Within DFT-LDA, AuInO2 (space group No. 156) is found to have a calculated band gap E_g of 0.00 eV.
Within rev-vdW-DF2, copper (space group No. 225) is found to have an elastic stiffness constant C44 of 80.83 GPa, a Poisson's ratio (Voigt–Reuss–Hill average) of 0.342, a polycrystalline longitudinal elastic wave velocity v_l of 4.908 km s⁻¹, a transverse wave speed c_T in a polycrystalline solid of 2.404 km s⁻¹ and a θ_D from elastic constants of 354.2 K. As measured, Cu (Fm-3m) has a C44 of 75.4 GPa (fcc), a Poisson's ratio of 0.34 (fcc, 293 K), a longitudinal speed of sound of 4.76 km/s (293 K, ultrasonic), a transverse speed of sound of 2.27 km/s (approximate) and a Debye temperature of 320 K (calorimetric).
MoSi2-type AlCr2 was studied in DFT (PBE), where its density of states within about 0.2 eV of the Fermi energy equals 0.880 states/eV per atom and its average Fermi velocity equals 2.629 10⁵ m/s.
A 2D sheet of InSScTe2 (-2% biaxial strain in its plane) was studied in DFT (PBEsol), where its ⟨d_NN⟩ equals 2.719 Å, its geometric thickness (center to center of the outermost atoms) equals 6.634 Å, its shortest center-to-vertex distance in the Te coordination polyhedron equals 2.792 Å and its largest Te–ligand distance in the first coordination shell equals 3.060 Å.
cubic O3SrV was studied in r2SCAN meta-GGA (remark: doubtful: it includes the strain energy of another functional's geometry), where its E_form equals -3.06 eV per atom.
O6SeW (space group No. 225) was studied in MACE-MPA-0 (machine-learned potential), where its Hill-averaged shear modulus G_H equals 114.2 GPa, its modulus of elasticity (Hill average) equals 281.6 GPa, its maximum zone-centre vibrational frequency of the computational cell equals 882.1 cm⁻¹, its Poisson's ratio (Voigt–Reuss–Hill average) equals 0.233, its polycrystalline longitudinal elastic wave velocity v_l equals 7.523 km s⁻¹ and its transverse wave speed c_T in a polycrystalline solid equals 4.441 km s⁻¹.
Re2S5Se3W2 (space group No. 156) was studied in SCAN (remark: doubtful: it includes the strain energy of another functional's geometry), where its E_form equals -0.45 eV per atom.
Within DFT-LDA, GeHfSiZr (space group No. 25) is found to have a volume per atom of 17.5 Å³ per atom.
Within DFT (PBEsol), Sn3GeSi2N8 (space group Pm) (-1.5% biaxial strain in the (001) plane) is found to have a conduction-band effective mass of 0.25 m0.
Al3AsSb2 (space group No. 156) was studied in PET-OMAD-S (machine-learned potential), where its Hill-averaged shear modulus G_H equals 29.30 GPa, its modulus of elasticity (Hill average) equals 74.49 GPa, its elastic stiffness constant C11 equals 97.92 GPa, its elastic stiffness constant C12 equals 34.21 GPa, its elastic stiffness constant C13 equals 29.08 GPa and its elastic stiffness constant C33 equals 107.6 GPa.
Within DFT (PBEsol), Hf2O8TiZr (space group No. 8) (+1.5% uniaxial strain along [001]) is found to have a direction-averaged hole mass m_h (harmonic mean) of 2.646 m0, a strain energy E_s of 2.267 meV atom⁻¹ and a uniaxial stress (tension positive) of 3.832 GPa.
Within LDA (VWN), CGeSi2 (space group No. 156) is found to have a calculated band gap E_g of 0.00 eV.
Within DFT (PBE), AlGaN3Y (space group No. 44) (on the lattice of YScAlN3) is found to have a ⟨d_NN⟩ of 2.128 Å and an avg. NN distance at the Ga site (6 neighbors) of 2.281 Å.
A sheet of W2SeTe3 (+0.75% uniaxial strain in its plane, at right angles to a shortest lattice vector) was studied in PET-OMat-S (machine-learned potential) (remark: without LO-TO splitting), where its highest optical phonon frequency at Γ equals 259 cm⁻¹.
Within DFT-LDA, AgCuIn2Pt4 (space group No. 123) (-1.5% uniaxial strain along [110]) is found to have a volume per atom of 15.4 Å³ per atom.
Within DFT (PBE), MoSe4W (space group No. 187) is found to have a calculated min. direct gap of 1.333 eV. Measurements on MoSe4W (alloy, P63/mmc) find a smallest direct gap of 1.6 eV (80 K, reflectance).
CPbSiSn (space group No. 160) (+0.75% shear strain between [1-100] and [0001]) was studied in DFT-LDA, where its calculated band gap E_g equals 0.00 eV.
Within PBEsol+D3(BJ), calcium sulphate (space group No. 216) (-2% uniaxial strain along [111]) is found to have a conduction-band effective mass of 0.53 m0.
AlB6N6P (space group No. 42) was studied in r2SCAN+D3(BJ), where its density of states within about 0.4 eV of the Fermi energy equals 0.050 states/eV per atom.
Ga2OTeI2 (space group Pmm2) was studied in r2SCAN+rVV10, where its mass density equals 5.884 g cm⁻³, its ⟨d_NN⟩ equals 2.539 Å, its lattice parameter a equals 3.869 Å, its lattice constant b equals 4.458 Å, its c-axis lattice parameter equals 8.783 Å and its average first-shell bond length around the Ga site equals 2.470 Å.
Within SevenNet-0 (machine-learned potential), cubic BaZrO3 (space group Pm-3m) is found to have a volume per atom of 15.4 Å³ per atom. In the lab, BaZrO3 (Pm-3m) shows a volume of 14.73 Å³/atom (diffraction).
Within PBE+D3(BJ), AlO2Se2V (space group No. 187) is found to have a volume per atom of 14.6 Å³ per atom.
AlBP2 (space group P-6m2) (at 3 GPa) was studied in PBE+D3(BJ), where its density of states within about 0.4 eV of the Fermi energy equals 0.291 states/eV per atom.
Within DFT-LDA, hexagonal FeGe (space group P6/mmm) (no spin) is found to have a volume per atom of 13.2 Å³ per atom. As measured, FeGe (P213) has a volume of 12.89 Å³/atom (diffraction).
Within DFT-LDA, Sb (space group Pm-3m) is found to have a density of states within about 0.2 eV of the Fermi energy of 0.466 states/eV per atom and an average Fermi velocity of 16.13 10⁵ m/s.
S2Se2SnTa (space group No. 12) was studied in DFT-LDA, where its density of states within about 0.2 eV of the Fermi energy equals 0.344 states/eV per atom.
GdZnPO (space group R-3m) (+0.5% uniaxial strain along [1-100]) was studied in DFT (PBE), where its magnetic moment per atom equals 1.75 μ_B/atom.
BaO6SrZr2 (space group No. 121) was studied in r2SCAN meta-GGA, where its conduction-band effective mass equals 0.70 m0.
Within DFT-LDA, Al2AsN (space group No. 31) (-1% uniaxial strain along [100]) is found to have a volume per atom of 14.9 Å³ per atom.
Mo2ReS8V (space group No. 25) (-2.4% biaxial strain in the (010) plane) was studied in PBE+D3(BJ), where its volume per atom equals 15.9 Å³ per atom.
S2Se4Sn3 (space group No. 146) (at 1.5 GPa) was studied in LDA (VWN), where its calculated band gap E_g equals 0.26 eV.
Within DFT (PBEsol), NaPb3 (space group No. 123) (-1.5% biaxial strain in the (110) plane) is found to have a volume per atom of 28.2 Å³ per atom. Experimentally, unstrained NaPb3 (Pm-3m) has a volume of 29.13 Å³/atom (diffraction).